crystal & symmetry & system & theory & volume [Å3/atom] & expt. \\
\hline
tetragonal Ag1 Co1 Sn1 & I4/mmm & - & PET-OMat-S (machine-learned potential) & 17.2 & - \\
trigonal ordered Hg0.5Zn0.5Se & P3m1 & - & Stillinger-Weber (force field) & 25.3 & - \\
monoclinic Al1 O4 Ta1 & C2/m & - & MACE-MPA-0 (machine-learned potential) & 12.2 & volume 11.73 Å³/atom (diffraction) \\
tetragonal Ge1 Ni1 Pd1 & P4/nmm & -1.5% biaxial strain in the (001) plane & MACE-MPA-0 (machine-learned potential) & 13.7 & - \\